Within r2SCAN+rVV10, Tl$_3$AsS$_3$ (space group R3c) is found to have a calculated VBM–CBM gap of 1.42 eV.
As measured, InTeI (monoclinic, P21/c) has a density of 5.07 g/cm³ (experimental density, not X-ray). InTeI (space group R-3m) was studied in rev-vdW-DF2, where its crystallographic density D$_x$ equals 5.15 g/cm³.
CrY$_2$O$_5$ (space group Pnma) was studied in r2SCAN+U, where its magnetic moment equals 0.00 Bohr magnetons per atom.
Within r²SCAN, SnCuZr (space group Pnma) is found to have a volume per atom of 18.6 Å3/atom.
Be$_4$MoTi (space group F-43m) was studied in r²SCAN, where its magnetic moment equals 0.00 Bohr magnetons per atom.
Within r²SCAN, Ti3Ge (space group Pm-3m) is found to have a modulus of rigidity of 58 GPa and a Young's modulus of 153 GPa.
When Cu2MnSiS4 (Pmn21) is measured, the ordered moment is 4.1 μB (for Mn, give or take 0.1, at 2 K, by neutron diffraction, on a powder). Cu2MnSiS4 (space group Pmn21) was studied in r²SCAN, where its maximum on-site magnetic moment equals 4.17 μ_B, its saturation magnetization equals 0.00 T and its lowest energy among non-FM spin configurations, referenced to FM equals -6 meV per magnetic atom.
Experimentally, NaZnPO4 (P21/c) has a volume of 12.75 Å³/atom (diffraction). Within r²SCAN, sodium zinc orthophosphate (space group C2) is found to have a volume per atom of 12.3 Å3/atom.